{"compound": "Nb2Zn5Ga", "space_group": "I4/mmm", "method": "DFT (r2SCAN)", "volume per atom [Å3/atom]": 14.9}
{"compound": "Si2CN2H2", "space_group": "Aea2", "method": "r2SCAN+D4", "volume per atom [Å3/atom]": 9.0}
{"compound": "LiZn2O(BO3)", "space_group": "Pc", "method": "DFT (r2SCAN)", "volume per atom [Å3/atom]": 10.3}
{"compound": "MgPb3", "space_group": "Pm-3m", "method": "DFT (PBEsol)", "volume per atom [Å3/atom]": 27.9}
{"compound": "TaBeB", "space_group": "P63/mmc", "method": "DFT (r2SCAN)", "volume per atom [Å3/atom]": 9.9}
{"compound": "Pb4Er4HgSe11", "space_group": "C2/m", "method": "DFT (r2SCAN)", "volume per atom [Å3/atom]": 27.9}
{"compound": "cubic cesium tin iodide", "space_group": "Pm-3m", "experiment": "CsSnI3 (Pnma): volume = 43.59 Å³/atom (300 K, diffraction)", "method": "DFT (r2SCAN)", "volume per atom [Å3/atom]": 48.1}
{"compound": "KCu3S2", "space_group": "C2/m", "experiment": "volume = 18.23 Å³/atom (diffraction)", "method": "DFT (r2SCAN)", "volume per atom [Å3/atom]": 17.8}
{"compound": "AuCrTeSe", "space_group": "R3m", "method": "r2SCAN+rVV10", "volume per atom [Å3/atom]": 24.8}
{"compound": "Nb3SeI7", "space_group": "P3m1", "method": "r2SCAN+D4", "volume per atom [Å3/atom]": 31.8}
{"compound": "Li2Pt3Al6", "space_group": "Immm", "method": "DFT (r2SCAN)", "volume per atom [Å3/atom]": 14.7}
{"compound": "Cs3Sn2Cl7", "space_group": "I4/mmm", "method": "r2SCAN+rVV10", "volume per atom [Å3/atom]": 35.5}
{"compound": "Li2PdAg2", "space_group": "R-3m", "method": "DFT (r2SCAN)", "volume per atom [Å3/atom]": 15.4}
{"compound": "PtI2 (platinum(II) iodide)", "space_group": "P21/c", "method": "r2SCAN+D4", "volume per atom [Å3/atom]": 32.4}
{"compound": "CsAgZrTe3", "space_group": "Cmcm", "method": "DFT (r2SCAN)", "volume per atom [Å3/atom]": 34.3}
{"compound": "YTl2O", "space_group": "P4/nmm", "method": "r2SCAN+rVV10", "volume per atom [Å3/atom]": 21.7}
{"compound": "K2PtH6", "space_group": "Fm-3m", "method": "r2SCAN+rVV10", "volume per atom [Å3/atom]": 14.4}
{"compound": "Pd2Cu3Zn4In", "space_group": "R3m", "method": "DFT (r2SCAN)", "volume per atom [Å3/atom]": 14.0}
{"compound": "vacancy-ordered double perovskite cesium chloroplatinate", "space_group": "Fm-3m", "experiment": "volume = 29.41 Å³/atom (diffraction)", "method": "DFT (r2SCAN)", "volume per atom [Å3/atom]": 30.7}
{"compound": "Pb2(BO3)F", "space_group": "P1", "experiment": "Pb2(BO3)F (P63/m): volume = 15.75 Å³/atom (296 K, diffraction)", "method": "DFT (r2SCAN)", "volume per atom [Å3/atom]": 15.7}
{"compound": "Li3Be2I7", "space_group": "C2/m", "method": "r2SCAN+rVV10", "volume per atom [Å3/atom]": 30.6}
{"compound": "CsRbCl2", "space_group": "P4/mmm", "method": "r2SCAN+rVV10", "volume per atom [Å3/atom]": 31.7}
{"compound": "CsRaF3", "space_group": "R3c", "method": "DFT (r2SCAN)", "volume per atom [Å3/atom]": 26.5}
{"compound": "Li3Au", "space_group": "P63/mmc", "experiment": "Li3Au (Fm-3m): volume = 15.64 Å³/atom (diffraction)", "method": "DFT (r2SCAN)", "volume per atom [Å3/atom]": 15.7}
{"compound": "LiNiZn", "space_group": "Imm2", "method": "DFT (PBEsol)", "volume per atom [Å3/atom]": 11.8}
{"compound": "SrSO4 (strontium sulfate)", "space_group": "P21/c", "experiment": "SrSO4 (Pnma): volume = 12.78 Å³/atom (diffraction)", "method": "r2SCAN+rVV10", "volume per atom [Å3/atom]": 13.0}
{"compound": "KLuZnPo3", "space_group": "Cmcm", "method": "r2SCAN+rVV10", "volume per atom [Å3/atom]": 33.6}
{"compound": "LiAsO3 (lithium metaarsenate)", "space_group": "Pnma", "experiment": "LiAsO3 (R-3): volume = 9.48 Å³/atom (diffraction)", "method": "DFT (r2SCAN)", "volume per atom [Å3/atom]": 8.4}
{"compound": "In2Al2Sb2O7", "space_group": "P-3m1", "method": "hybrid DFT (HSE06)", "volume per atom [Å3/atom]": 18.4}
{"compound": "CsLa(SeO4)2", "space_group": "P21/c", "method": "DFT (r2SCAN)", "volume per atom [Å3/atom]": 17.1}
{"compound": "LuAgSe2", "space_group": "I41md", "method": "r2SCAN+rVV10", "volume per atom [Å3/atom]": 23.2}
{"compound": "BaCoTi2O6", "space_group": "Pmmm", "method": "r2SCAN+U", "volume per atom [Å3/atom]": 12.5}